DFT results

According to PBE+D3(BJ), a sheet of 3R-WS2 (R3m) (3 layers) (remark: doubtful) has a valence band maximum below the vacuum level of 5.00 eV. In experiments on WS2 (R3m), the ionisation energy is 5.74 eV (film, 1 layer). At the DFT (PBEsol) level, the (112̄0) surface of NiSi₂ (P3̄m1) (thickness t = 7.1 Å) shows a surface formation energy of 1.30 J m-2. At the PBE+D3(BJ) level, a 2D form of BiSbSTe₂ (R3m) (2L) shows an energy of cleavage of 0.53 J m-2. According to DFT (PBEsol), the (100) surface of LaScGe (I4/mmm) (8.6 Å film) has a surface formation energy of 1.23 J m-2. According to LAK, Pd₂Au₃CuSbSi₃ (Pm) has a mean density of states in a window of roughly ±0.4 eV centred on EF of 0.335 states/eV per atom. At the DFT (LDA) level, the (010) surface of InGa₄P₃As₂ (Cm) (thickness t = 4.0 Å) (remark: doubtful: it includes the strain energy of another functional's geometry) shows a surface formation energy of 0.69 J m-2. At the DFT (PBEsol) level, ordered Si₀.₅Ge₀.₂₅Sn₀.₂₅ (R3m) shows a mean density of states in a window of roughly ±0.4 eV centred on EF of 0.091 states/eV per atom. According to DFT (r2SCAN), the (110) surface of Cd3Se2Te (Cmc21) (4.3 Å film) has a mean NN distance of 2.618 angstrom, an extent of the slab's atomic coordinates along the surface normal of 3.337 angstrom and a minimum atomic pair distance r_min of 2.587 angstrom. According to LAK, a 2D form of Hf₂ZrS₆ (R3̄) (2L) has a conduction band minimum below the vacuum level of 5.16 eV. According to DFT (LDA), ordered Si₀.₃₇₅Ge₀.₆₂₅ (P4̄3m) has an E_f of 0.02 eV/atom. At the DFT (PBE) level, the (001) surface of rock-salt ScS (Fm3̄m) (thickness t = 10.3 Å) shows a work function of 2.79 eV. At the MEAM (force field) level, the (11-20) surface of hcp Ir (P63/mmc) (8.3 Å film) shows a surface formation energy of 2.97 J m-2. According to PBE+D4, the (112̄0) surface of InGa₂AsSb₂ (P3m1) (thickness t = 8.6 Å) has a valence band maximum below the vacuum level of 4.55 eV. At the optB86b-vdW level, the (001) surface of ordered Sc₀.₅In₀.₅N (I4₁/amd) (thickness t = 9.1 Å) shows a valence band maximum below the vacuum level of 3.98 eV. According to DFT (r2SCAN), a neutral Te-on-In antisite in In2GaTe3 (Immm) (30-atom cell, from the pure elements) has a formation energy of 1.21 eV. According to DFT (PBEsol), a (0001)-oriented film of NbSi₂ (~9 Å thick, outermost Nb replaced by Ti) has a mean density of states in a window of roughly ±0.2 eV centred on EF of 0.732 states/eV per atom. According to MACE-MPA-0 (machine-learned potential), MnCoSeTe (P3m1) (remark: without LO-TO splitting) has a top zone-centre optical mode of 174 cm-1. According to DFT (PBEsol), the (0001) surface of β-Si₃N₄ (P6₃/m) (thickness t = 7.3 Å) has a valence band maximum below the vacuum level of 5.81 eV. At the DFT (PBE) level, a neutral hafnium vacancy in a sheet of HfSSe (supercell size: 36 atoms) (remark: doubtful) shows a valence band maximum below the vacuum level of 6.11 eV. At the MACE-MPA-0 (machine-learned potential) level, a neutral O vacancy (site 4 of 4) in Mg5Cd2O7 (C2/m) (42-atom cell, from the pure elements) shows a formation energy of 4.60 eV. According to SevenNet-l3i5 (machine-learned potential), the (112̄0) surface of GaAlPSb (R3m) (thickness t = 8.3 Å) has a surface formation energy of 0.48 J m-2. At the PET-MAD-S 1.6 (machine-learned potential) level, MgSc₇ (P6̄m2) shows an E_f of 0.02 eV/atom. According to DFT (PBE), iron on the ruthenium site (site 1 of 7) in Ru₁₁Pt (Pmm2) (doped with 4.55% iron) has a mean density of states in a window of roughly ±0.4 eV centred on EF of 0.946 states/eV per atom, a DOS spin polarization near EF of 2.54 % and a largest local spin magnetic moment μ_spin of 2.157 μB. According to DFT (r2SCAN), the (010) surface of ScIn₂AlN₄ (Cm) (thickness t = 6.8 Å) has a conduction band minimum below the vacuum level of 3.38 eV. According to MACE-MPA-0 (machine-learned potential), CoIr₃Ga₁₂ (Amm2) has a compression modulus of 112 GPa. At the DFT (PBEsol) level, the (010) surface of ordered NiSi₀.₅Ge₀.₅ (Pmc2₁) (thickness t = 16.9 Å) shows a mean NN distance of 2.286 angstrom, an extent of the slab's atomic coordinates along the surface normal of 15.50 angstrom and a minimum atomic pair distance r_min of 2.215 angstrom. At the DFT (r2SCAN) level, germanium on the manganese site (site 2 of 2) in Li₂Mn₃NbO₈ (C2/m) (1 of 6 replaced) (remark: doubtful: the cell isn't fully relaxed) shows a M_tot per cell of 11 μB and a largest local spin magnetic moment μ_spin of 4.397 μB. According to hybrid DFT (HSE06), a 2D form of Al₂InGaSe₄ has a calculated band-gap energy of 2.74 eV. According to EAM (force field), the (110) surface of bcc Fe (Im-3m) (7.9 Å film) has a surface formation energy of 1.65 J m-2. In experiments on Fe (bcc, Im-3m), the mean surface energy is 2.1 J/m². At the DFT (PBEsol) level, InAlO₃ (R3m) shows a lowest zone-center optical phonon frequency (negative if imaginary) of 179.9 cm-1, a direction-averaged optical dielectric constant of 4.011, a directionally averaged long-wavelength refractive index of 2.003 and a birefringence (ne − no) of -0.068. At the GFN1-xTB (tight binding) level, GeSi4C4Sn (R3m) shows a C33 of 319.3 GPa, a C44 of 58.70 GPa, a Poisson's ratio νH in the Hill approximation of 0.284 and a HV (empirical estimate) of 11.40 GPa. At the DFT (PBE) level, the (111) surface of L12 Ni₃Fe (Pm3̄m) (thickness t = 8.2 Å) shows a work function of 5.01 eV.